First-principles data

HSE06+D3 gives CuPt3O6 (Cmmm) an atomic volume of 10.8 Å^3/atom.
PBE gives intermetallic Sc2TiPt5 (P4/mmm) an atomic volume of 16.4 Å^3/atom.
r²SCAN gives Na2(BF4)F (P2/c) an atomic volume of 14.1 Å^3/atom.
r2SCAN+rVV10 gives PtRb2I2Cl4 (I4/mmm) an atomic volume of 30.7 Å^3/atom.
r²SCAN gives lithium nickel cobalt oxide (Li2NiCoO4) (Imma) an atomic volume of 8.1 Å^3/atom.
r2SCAN+rVV10 predicts that cesium gold vanadium sulfide (Cs2AuVS4) (Fddd) has an atomic volume of 29.8 Å^3/atom.
In the lab, AgSbSe2F6 (C2/c) shows a volume of 18.30 Å³/atom (173 K, diffraction). r²SCAN gives AgSbSe2F6 (C2/c) an atomic volume of 18.2 Å^3/atom.
r²SCAN predicts that Li4Ag3Ge (Pmmn) has an atomic volume of 15.5 Å^3/atom.
r²SCAN predicts that hafnium copper germanide (HfCuGe) (P-62m) has an atomic volume of 15.8 Å^3/atom.
When TlBO2 (P41) is measured, the volume is 15.91 Å³/atom (diffraction). r2SCAN+rVV10 predicts that TlBO2 (P21) has an atomic volume of 16.2 Å^3/atom.
PBE predicts that strontium aluminum sulfide (SrAl2S4) (I-4) has an atomic volume of 24.9 Å^3/atom.
PBE gives cubic OsKO3 an atomic volume of 12.0 Å^3/atom.
PBE predicts that intermetallic CaMgIn (P-62m) has an atomic volume of 27.8 Å^3/atom.
r2SCAN+rVV10 gives BiSnAsTe (R-3m) an atomic volume of 28.8 Å^3/atom.
r²SCAN gives KGaC2O6 (R-3) an atomic volume of 11.9 Å^3/atom.
r²SCAN gives chromium ruthenium arsenide (CrRuAs) (Pnma) an atomic volume of 14.8 Å^3/atom.
r2SCAN+rVV10 predicts that YbSO4 (Cmcm) has an atomic volume of 12.7 Å^3/atom.
r2SCAN+rVV10 gives Ba3Ag2O4Br (P4/mmm) an atomic volume of 20.7 Å^3/atom.
As measured, Si2H6S (Pbcn) has a volume of 14.48 Å³/atom (diffraction). r2SCAN+rVV10 gives Si2H6S (P42nm) an atomic volume of 15.2 Å^3/atom.
PBE predicts that cesium copper fluoride (CsCu2F6) (I41/amd) has an atomic volume of 15.6 Å^3/atom.
r²SCAN gives intermetallic SrZn (Cmcm) an atomic volume of 31.3 Å^3/atom.
r²SCAN predicts that nickel manganese iron oxide (Ni3MnFe2O8) (Cm) has an atomic volume of 10.1 Å^3/atom.
r²SCAN gives silver strontium oxide (Ag2SrO2) (I41/amd) an atomic volume of 16.7 Å^3/atom.
r2SCAN+rVV10 gives LaMnSbN (P4/nmm) an atomic volume of 22.1 Å^3/atom.